{"compound": "RbNdO2", "space_group": "R-3m", "method": "DFT-HSE06", "remark": "4f levels left out", "calculated Eg (direct) [eV]": 4.86}
{"compound": "chalcopyrite CuGaSe2", "method": "DFT-HSE06", "calculated Eg (direct) [eV]": 1.41, "experiment": "band gap 1.66 eV (chalcopyrite)"}
{"compound": "CaYAlO4", "space_group": "I4mm", "method": "DFT-HSE06", "calculated Eg (direct) [eV]": 5.78, "theoretical density [g/cm3]": 4.69}
{"compound": "Cs5BrCl4", "space_group": "Cmm2", "method": "DFT-PBE", "calculated Eg (direct) [eV]": 4.04}
{"compound": "tetragonal LiYO2", "method": "DFT-HSE06", "calculated Eg (direct) [eV]": 5.89, "theoretical density [g/cm3]": 4.17, "energy relative to the most stable decomposition products [meV atom⁻¹]": 33, "experiment": "LiYO2 (phase not stated): density 4.12 g/cm³"}
{"compound": "KSc(CO3)2", "space_group": "R-3", "method": "DFT-HSE06", "calculated Eg (direct) [eV]": 5.82, "theoretical density [g/cm3]": 2.60, "energy relative to the most stable decomposition products [meV atom⁻¹]": -118}
{"compound": "HgSnF8", "space_group": "Cmmm", "method": "DFT-HSE06", "calculated Eg (direct) [eV]": 3.15}
{"compound": "PbO", "space_group": "Pnma", "method": "DFT-HSE06", "calculated Eg (direct) [eV]": 2.81, "experiment": "PbO (P4/nmm): smallest direct gap 2.84 eV (300 K, optical absorption)"}
{"compound": "cristobalite-type BPO4", "space_group": "I-4", "method": "DFT-HSE06", "calculated Eg (direct) [eV]": 9.76}
{"compound": "LiDyO2", "space_group": "Pnma", "method": "DFT-HSE06", "remark": "4f levels left out", "calculated Eg (direct) [eV]": 6.40}
{"compound": "PbSnS2", "space_group": "P2_1/m", "method": "DFT-r2SCAN", "calculated Eg (direct) [eV]": 1.49}
{"compound": "AcSI", "space_group": "P2_1/c", "method": "DFT-HSE06", "calculated Eg (direct) [eV]": 3.88}
{"compound": "ScIBr", "space_group": "P-1", "method": "r²SCAN+rVV10", "calculated Eg (direct) [eV]": 0.53}
{"compound": "La2NiMnO6", "space_group": "P2_1/c", "method": "B3LYP", "calculated Eg (direct) [eV]": 3.80, "theoretical density [g/cm3]": 6.73}
{"compound": "Sc2ClF5", "space_group": "Imm2", "method": "DFT-HSE06", "calculated Eg (direct) [eV]": 6.26}
{"compound": "K2NiCl6", "space_group": "Fm-3m", "method": "r²SCAN+rVV10", "calculated Eg (direct) [eV]": 0.60}
{"compound": "CsPdF3", "space_group": "I4/mcm", "method": "DFT-HSE06", "calculated Eg (direct) [eV]": 1.37}
{"compound": "PbRuO(BO3)", "space_group": "Pnma", "method": "DFT-r2SCAN", "calculated Eg (direct) [eV]": 0.29}
{"compound": "TlS", "space_group": "Pnma", "method": "r²SCAN+rVV10", "calculated Eg (direct) [eV]": 1.45, "experiment": "TlS (TlS II, α-NaFeO2 type, R-3m): optical gap 1.0 eV (298 K, metastable high-pressure phase, measured at ambient pressure; approximate, ±0.1 eV, optical absorption)"}
{"compound": "K2Li3InTe4", "space_group": "Pmc2_1", "method": "HSEsol", "calculated Eg (direct) [eV]": 2.36, "calculated Eg (with SOC) [eV]": 2.09, "theoretical density [g/cm3]": 4.02, "energy relative to the most stable decomposition products [meV atom⁻¹]": 15}
{"compound": "NaBiF6", "space_group": "R-3", "method": "DFT-HSE06", "calculated Eg (direct) [eV]": 5.34}
{"compound": "TlMnF3", "space_group": "Pm-3m", "method": "r²SCAN+U", "calculated Eg (direct) [eV]": 3.49}
{"compound": "Cs2MnTe2", "space_group": "Ibam", "method": "DFT-PBE", "calculated Eg (direct) [eV]": 1.96}
{"compound": "RbPaS3", "space_group": "C2/m", "method": "DFT-HSE06", "calculated Eg (direct) [eV]": 2.90}
{"compound": "Na6Pt3H10", "space_group": "I4/mmm", "method": "DFT-HSE06", "calculated Eg (direct) [eV]": 2.38}
{"compound": "RbNa2ScF6", "space_group": "Pc", "method": "DFT-r2SCAN", "calculated Eg (direct) [eV]": 7.70}
{"compound": "Te6BrCl2", "space_group": "Cm", "method": "HSE06+D3", "calculated Eg (direct) [eV]": 1.09, "theoretical density [g/cm3]": 5.59}
{"compound": "Li2PbO2", "space_group": "Pm", "method": "DFT-r2SCAN", "calculated Eg (direct) [eV]": 3.13}
{"compound": "SrLaCuH6", "space_group": "P3m1", "method": "r²SCANh", "calculated Eg (direct) [eV]": 1.77, "theoretical density [g/cm3]": 4.99, "energy relative to the most stable decomposition products [meV atom⁻¹]": 81}
{"compound": "OsSbSe", "space_group": "P2_1/c", "method": "DFT-HSE06", "calculated Eg (direct) [eV]": 1.96}
{"compound": "CsAgTe", "space_group": "P4/nmm", "method": "DFT-HSE06", "calculated Eg (direct) [eV]": 1.80}
{"compound": "Na2O", "space_group": "P4/nmm", "method": "DFT-r2SCAN", "calculated Eg (direct) [eV]": 2.48}